| compound | symmetry | case | experiment | functional | formation energy [eV per atom] |
|---|---|---|---|---|---|
| beryllium silicon nitride | Pmc21 | - | - | r²SCANh | -1.42 |
| Na2BC3N3 | P-62m | - | - | r2SCAN | -0.18 |
| TmNi2Al3 | P6/mmm | - | - | PBE | -0.66 |
| NpTe2 | P4/nmm | - | - | r²SCAN+rVV10 | -1.22 |
| potassium hexabromohafnate | P21/c | - | - | r2SCAN | -1.84 |
| CoTeCl5F | P1 | - | - | r²SCAN+U | -1.02 |
| Ba2ZrB4O10 | C2 | - | - | r2SCAN | -3.04 |
| BaMn7O12 | Pm | - | - | r2SCAN | -2.15 |
| LiBa4HgTlF | Imm2 | no spin | - | r2SCAN | -1.04 |
| double perovskite LiBa2ReO6 | - | - | - | PBE | -2.37 |
| Zr5Pb3 | P63/mcm | - | formation enthalpy = -404 kJ/mol (give or take 0.032, by direct synthesis calorimetry) | PBE | -0.26 |
| Na2CoMn3O8 | C2/m | - | - | r²SCAN+U | -1.85 |
| Fe3Br5F | P31m | - | - | r²SCAN+U+rVV10 | -1.07 |
| PrMg4Zn | R3m | - | - | r2SCAN | -0.07 |
| NaCu3TiS4 | P-43m | - | - | r2SCAN | -0.94 |
| NH4CrCl3 | P-1 | - | - | r²SCAN+rVV10 | -0.96 |
| Hg3Te2Br2 | R32 | - | - | optB86b-vdW | -0.27 |
| CuNi3O4 | C2/m | - | - | r2SCAN | -1.05 |
| wurtzite MgS | P63mc | - | MgS (cubic, Fm-3m): formation enthalpy = -345.6 kJ/mol, or -1.791 eV/atom (298 K) | r2SCAN | -1.66 |
| Mg4Ir4GaP | C2 | - | - | r2SCAN | -0.58 |
| AuScO2 | P63/mmc | - | - | HSE06 | -2.32 |
| Cd3SnAs2Te2 | Pmc21 | - | - | r²SCAN+rVV10 | -0.29 |
| In2Se2S | R3m | - | - | r²SCAN+rVV10 | -0.70 |
| NaGaTe2 | I4/mcm | - | - | r²SCANh | -0.75 |
| potassium carbonate | Pmmn | - | K2CO3 (monoclinic, P21/c): formation enthalpy = -1.9798 eV/atom | r2SCAN | -1.86 |
| SrCuCrF7 | Imma | - | - | r2SCAN | -3.02 |
| strontium niobium oxynitride | Ima2 | - | - | r²SCAN+rVV10 | -2.62 |
| La2Mn2Br | P63/mmc | - | - | r2SCAN | -0.63 |
| Sr2CrRuO6 | R-3 | - | - | PBE | -2.11 |
| CsAlH2 | Cmcm | - | - | HSE06 | -0.23 |
| zinc molybdate | P63mc | - | ZnMoO4 (P-1): formation enthalpy = -1139.7 kJ/mol, or -1.9687 eV/atom | PBE | -1.85 |
| Li2PdC2 | P-3m1 | - | - | r2SCAN | -0.13 |